Calculated properties

SnMgO₃ (P2₁/m), -0.8% axial strain in the [010] direction by BEEF-vdW (remark: without LO-TO splitting) → highest zone-center phonon frequency 679 cm⁻¹
V₂HfB₆ (P6/mmm) by HSE12 → bulk modulus 293 GPa
Sn₃Te₂Se (R32) by hybrid DFT (HSE06) → lowest optical phonon at the zone centre (negative if imaginary) -102.5 cm⁻¹
Ni₃Hf₅ (P4/mmm) by PET-OMat-S (machine-learned potential) → shear modulus (Hill average) 43.54 GPa, Young's modulus (Hill average) 117.5 GPa, elastic constant C11 191.3 GPa, elastic constant C12 90.73 GPa, elastic constant C13 109.0 GPa, elastic constant C33 166.0 GPa
2H-WS₂, +2.25% axial strain in the [112̄0] direction by TASK → computed smallest direct gap 1.873 eV [expt.: unstrained WS2 (P63/mmc): smallest direct gap = 1.97 eV (spectroscopic ellipsometry)]
SnGeSi (P3̄m1), +4.5% equibiaxial strain in (0001), other strain components zero by WC+SOC → density of states within about 0.2 eV of the Fermi level 0.067 states/eV per atom
BaPbCdO2Cl2 (Cm) by DFT (PBEsol) → bulk modulus 38 GPa
BaZn2P2 (Fmmm) by rev-vdW-DF2 → density of states within about 0.4 eV of the Fermi level 0.330 states/eV per atom
In3BP3Sb (P3m1), on the lattice of Ga3BP3Sb by DFT (r2SCAN) → mean distance to the nearest neighbour 2.284 Å, mean distance from the In site to its 4 nearest neighbours 2.424 Å
Lu₂C₃N₆ (R32), +1.5% (101̄0) biaxial strain by AM05 → computed band gap 3.4 eV
Si₂SO₃ (C2) by GAM → mean electronic relative permittivity 2.754, long-wavelength refractive index (mean over directions) 1.660
α-CF4 (C2/c), at 1 GPa by r2SCAN+D3(BJ) (remark: without LO-TO splitting) → highest zone-center phonon frequency 1297 cm⁻¹
Rh2ZnAl (Fm-3m), +2% uniaxial strain along [001] by DFT (PBEsol) → density of states within about 0.2 eV of the Fermi level 0.284 states/eV per atom, mean Fermi velocity 7.570 10⁵ m/s, energy relative to the unstrained cell 3.460 meV/atom, uniaxial stress, positive in tension 4.135 GPa
Ga₅PAsSb₃ (R3m), using the In₅PAsSb₃ cell parameters by PET-OMat-S (machine-learned potential) (remark: without LO-TO splitting) → highest zone-center phonon frequency 260 cm⁻¹
Au2MgSiTe4 (I-4) by PET-OMat-S (machine-learned potential) → volume 31 Å³ per atom
InGa2SbAs2 (Imm2) by DFT-LDA → lowest optical phonon at the zone centre (negative if imaginary) 44.74 cm⁻¹